Q: What does r²SCAN give for LuMoO₄ [P2/c, #13]?
A: The net magnetic moment μ is 0.0 μ_B/atom.

Q: What does r²SCAN give for δ-FeAl₃Si₂ [Pbcn, #60]?
A: The shear elastic modulus is 90 GPa and the E-modulus is 217 GPa.

Q: What does r²SCAN+rVV10 give for CsGaBi [P4/nmm, #129]?
A: The net magnetic moment μ is 0.0 μ_B/atom.

Q: What does evGW0 give for ZnSc₂Se₄ [Fd-3m, #227]?
A: The calculated VBM–CBM gap is 1.7 eV.
In the lab, it shows a band gap of 1.33 eV (powder, band-to-band photoluminescence peak).

Q: What does r²SCAN give for Dy3Ag4Sn4 [Immm]?
A: The V/N is 23 Å³ per atom.

Q: What does r²SCAN give for the (111) surface of SmNiSi3 [Cmmm] (no spin)?
A: The γ_surf is 1.5 J/m².

Q: What does r²SCAN give for Ca₂Ga₂GeO₇ melilite?
A: The net magnetic moment μ is 0.0 μ_B/atom.

Q: What does r²SCAN give for Ba₃Ru₂O₉ [R-3m, #166]?
A: The volumetric mass density is 6.53 g/cm3, the energy above the lowest-energy combination of other phases is 15 meV per atom, the cohesive energy Ec is 5.18 eV/atom and the total DOS at the Fermi energy is 0.48 per eV per atom.

Task: estimate the r²SCAN+U result for ZnNi₉O₁₀ [P-1, #2].
Answer: net magnetic moment μ 0.1 μ_B/atom

Task: estimate the r²SCAN result for cubic Y2O3 [Ia-3].
Answer: volumetric mass density 5.02 g/cm3 and cohesive energy Ec 7.22 eV/atom
Experiment gives it a density of 5.03 g/cm³ (cubic, theoretical density) and a cohesive energy of 7.2726 eV per atom (cubic, 0 K).

Task: estimate the r²SCAN result for the (131) surface of Zr5TaN6 [C2/m].
Answer: work function φ 2.3 eV

Task: estimate the r²SCAN result for Mg2C [Fm-3m].
Answer: volumetric mass density 2.53 g/cm3, energy above the lowest-energy combination of other phases 161 meV per atom and cohesive energy Ec 3.52 eV/atom
Measurements on it find a density of 2.503 g/cm³ (cubic).

Q: What does HSE06 give for WO(SO₄)₂ [P2₁/c, #14]?
A: The calculated VBM–CBM gap is 3.7 eV.

Q: What does r²SCAN give for a BiCuS(010) slab [P1, #1]?
A: The γ_surf is 0.3 J/m².

Task: estimate the r²SCAN result for double perovskite Sr₂LuIrO₆.
Answer: net magnetic moment μ 0.2 μ_B/atom

Task: estimate the r²SCAN result for a Ho₃Co₄Ga₄(121) slab [Immm, #71].
Answer: γ_surf 1.3 J/m²

Q: What does r²SCAN+U give for Ca8La8Fe8Sn7AsO48 [P1] (remark: the magnetic order is undecided)?
A: The net magnetic moment μ is 0.0 μ_B/atom.

Q: What does r²SCAN+rVV10 give for Ag₂MgSiTe₄ [I-4, #82]?
A: The shear elastic modulus is 14 GPa and the E-modulus is 37 GPa.

Task: estimate the r²SCAN result for LiRu₃Al₄ [Pmmm, #47].
Answer: shear elastic modulus 98 GPa and E-modulus 246 GPa

Task: estimate the r²SCANh result for Zn₁₆Si₈O₃₁Te [P1, #1].
Answer: calculated VBM–CBM gap 2.4 eV

Task: estimate the r²SCAN+rVV10 result for La₄SbTe₃ [I4/mmm, #139].
Answer: bulk modulus B 60 GPa

Q: What does r²SCAN give for Ga₂Si₂O₇ [P2₁/c, #14]?
A: The high-frequency dielectric constant ε∞ (r2SCAN) is 3.05.

Q: What does r²SCAN+rVV10 give for Cs₃Zr₂I₉ [P6₃/mmc, #194]?
A: The V/N is 43 Å³ per atom.
Experiment gives it a volume of 42.10 Å³/atom (diffraction).

Task: estimate the r²SCAN result for Y₂MgIr₂ [P4/mbm, #127].
Answer: volumetric mass density 9.20 g/cm3, energy above the lowest-energy combination of other phases 123 meV per atom, cohesive energy Ec 5.52 eV/atom and total DOS at the Fermi energy 0.59 per eV per atom

Q: What does r²SCANh give for PbSi₂₆C₂₇ [F-43m, #216]?
A: The calculated fundamental gap including spin–orbit effects is 2.16 eV, the volumetric mass density is 3.69 g/cm3 and the energy above the lowest-energy combination of other phases is 84 meV per atom.

Q: What does r²SCAN give for ZrMn₃Pd₁₂ [P4/mmm, #123] (remark: the magnetic order is undecided)?
A: The maximum on-site magnetic moment is 4.21 μ_B, the Js is 0.00 T, the magnitude of the spin polarization at the Fermi level is 0.00 % and the E(lowest non-FM order) − E(FM) is -4 meV per magnetic atom.

Task: estimate the r²SCAN+rVV10 result for Rh₃TlSnS₂ [R-3m, #166].
Answer: bulk modulus B 117 GPa

Q: What does r²SCAN+rVV10 give for Ba₁₉In₉N₉ [C2/m, #12]?
A: The ΔE for the lowest-energy site swap of two unlike atoms is 0.69 eV.

Task: estimate the r²SCAN result for a neutral O monovacancy (V_O) in ZrTi₂O₆ [P-31m, #162].
Answer: M_tot(with vacancy) − M_tot(pristine) 2 μ_B

Q: What does the study of a defect (r²SCAN, against HSE06's band edges) give for the Cu interstitial (Cuᵢ) in BeGeN₂ [Pna2₁, #33]?
A: The defect formation energy E_f (EF at midgap, most favorable chemical potentials) is 5.94 eV and the interstitial E_f at EF = Eg/2 (elemental chemical potential) is 5.94 eV.

Task: estimate the r²SCAN+rVV10 result for a neutral Zn monovacancy (V_Zn) in defect chalcopyrite ZnGa₂Te₄ [I-4, #82].
Answer: M_tot(with vacancy) − M_tot(pristine) 0.00 μ_B

Q: What does HSE06 give for Cu2GaSe2S [Cc]?
A: The formation enthalpy is -0.5 eV/atom.